Calculated properties

| formula | symmetry | system | functional | theoretical electronic band gap [eV] | experiment |
|---|---|---|---|---|---|
| LiPS₃ | #12 | +2% strain along the [010] axis, no transverse cell relaxation | HSE06@PBE | 2.87 | - |
| In₃As₂P | #156 | - | DFT-HSE06 | 0.71 | In3As2P (alloy, F-43m): band gap = 0.7 eV (0 K, transmission edge and photoluminescence) |
| GaTe (gallium monotelluride) | - | two-dimensional (2D) nanosheet, at the lattice parameters of GaSe | PBE0@PBE | 2.13 | - |
| Hf₂PtS₅Se | - | two-dimensional (2D) nanosheet | DFT-HSE06 | 1.98 | - |
| wurtzite boron monophosphide | #186 | - | GW (G0W0 from PBE) | 1.65 | BP (zinc blende, F-43m): band gap = 2.02 eV (single crystal, 298 K, indirect, photo-emf at Au contact) |
| Ge₇Si | #146 | strained +0.75% in shear between [0001] and [11̄00] | GFN1-xTB (tight binding) | 0.00 | - |
| WS₃ (tungsten(VI) sulfide) | #130 | - | HSE06@PBE | 1.47 | - |
| Mo₂SeTe₃ | #187 | -0.5% biaxial strain parallel to (0001) | PBE0@PBE | 1.42 | - |